First-principles data

r2SCAN gives Lu2BiSbO6 in R3 a lattice constant a of 6.096 Å, a lattice constant c of 15.58 Å, a density of 7.718 g/cm³ and a mean distance to the nearest neighbour of 2.074 Å. r2SCAN gives SnGeO4 in I-4m2 (+1% biaxial strain in the (001) plane) a lattice constant a of 3.902 Å, a lattice constant c of 9.586 Å, a density of 5.809 g/cm³, a mean distance to the nearest neighbour of 1.924 Å, a shortest distance from O to its first shell of neighbours of 1.856 Å and a longest distance from O to its first shell of neighbours of 2.076 Å. r2SCAN gives CrB-type NiB (under uniaxial strain of -4.5% in the [010] direction) a lattice constant a of 2.980 Å, a lattice constant b of 6.978 Å, a lattice constant c of 2.993 Å, a density of 7.418 g/cm³, a mean distance to the nearest neighbour of 1.883 Å and a shortest distance from B to its first shell of neighbours of 1.767 Å. In the lab, NiB (Cmcm) shows a = 2.925, b = 7.396, c = 2.966 Å (diffraction, on the paper's own axes). In the lab, unstrained NiB (CrB type, Cmcm) shows a density of 7.13 g/cm³. r²SCAN+D3(BJ) predicts that Sn₂O₃ in C2/m, No. 12 (+2% equibiaxial strain in (001)) has a lattice constant a of 14.87 Å, a lattice constant b of 3.278 Å, a lattice constant c of 7.999 Å, a density of 5.820 g/cm³, a mean distance to the nearest neighbour of 2.073 Å and a shortest distance from O to its first shell of neighbours of 2.036 Å. HSE06 gives SrHOBr in P6₃mc, No. 186 a lattice constant a of 4.199 Å, a lattice constant c of 10.67 Å, a density of 3.762 g/cm³ and a mean distance to the nearest neighbour of 1.846 Å. r2SCAN predicts that GaAl₃PAs₃ in Pm, No. 6 has a lattice constant a of 5.620 Å, a lattice constant b of 3.976 Å, a lattice constant c of 7.953 Å, a density of 3.797 g/cm³, a mean distance to the nearest neighbour of 2.415 Å and a β of the conventional cell of 90.03 °. r2SCAN predicts that Ca₄S₃Se in P4/mmm, No. 123 has a lattice constant a of 4.079 Å, a lattice constant c of 11.53 Å, a density of 2.905 g/cm³ and a mean distance to the nearest neighbour of 2.850 Å. r²SCAN+D3(BJ) predicts that BiSbAs₂ in R3m, No. 160 (under uniaxial strain of -0.5% in the [11̄00] direction) has a lattice constant a of 4.001 Å, a lattice constant c of 24.14 Å, a density of 7.128 g/cm³, a mean distance to the nearest neighbour of 2.738 Å, a shortest distance from As to its first shell of neighbours of 2.707 Å and a longest distance from As to its first shell of neighbours of 2.772 Å. PBEsol predicts that LaFeSi₃ in Fmm2, No. 42 (remark: doubtful) has a lattice constant a of 5.849 Å and a mean distance to the nearest neighbour of 2.404 Å. r2SCAN predicts that Mg3GeN in Pm-3m has a lattice constant a of 4.229 Å, a density of 3.502 g/cm³ and a mean distance to the nearest neighbour of 2.290 Å. r2SCAN predicts that TiNb₄AlC₂ in P6̄m2, No. 187 has a lattice constant a of 3.094 Å, a lattice constant c of 14.34 Å, a density of 6.570 g/cm³ and a mean distance to the nearest neighbour of 2.372 Å. PBEsol gives NaLi₃Te₂ in P4̄m2, No. 115 a lattice constant a of 4.723 Å, a lattice constant c of 6.685 Å, a density of 3.329 g/cm³ and a mean distance to the nearest neighbour of 2.871 Å. r²SCAN+rVV10 predicts that Ge4F4I3Br in Cm has a lattice constant a of 8.598 Å, a lattice constant b of 8.016 Å, a lattice constant c of 9.598 Å, a density of 4.643 g/cm³, a mean distance to the nearest neighbour of 2.161 Å and a β of the conventional cell of 116.6 °. r2SCAN gives AcAgOSe in P4/nmm, No. 129 (+1% equibiaxial strain in (110)) a lattice constant a of 4.248 Å, a lattice constant c of 9.603 Å, a density of 8.239 g/cm³, a mean distance to the nearest neighbour of 2.631 Å, a shortest distance from Ag to its first shell of neighbours of 2.783 Å and a longest distance from Ag to its first shell of neighbours of 3.030 Å. r2SCAN predicts that Zr₂Ir₃Cd₂ in R3̄m, No. 166 has a lattice constant a of 4.588 Å, a lattice constant c of 21.74 Å, a density of 12.37 g/cm³, a mean distance to the nearest neighbour of 2.736 Å, a shortest distance from Ir to its first shell of neighbours of 2.681 Å and a longest distance from Ir to its first shell of neighbours of 3.092 Å. r2SCAN predicts that Cu2HgSiSeTe3 in Cm (-2.4% uniaxial strain along [100]) has a lattice constant a of 8.352 Å, a lattice constant b of 8.579 Å, a lattice constant c of 7.176 Å, a density of 6.439 g/cm³, a mean distance to the nearest neighbour of 2.485 Å and a shortest distance from Cu to its first shell of neighbours of 2.420 Å.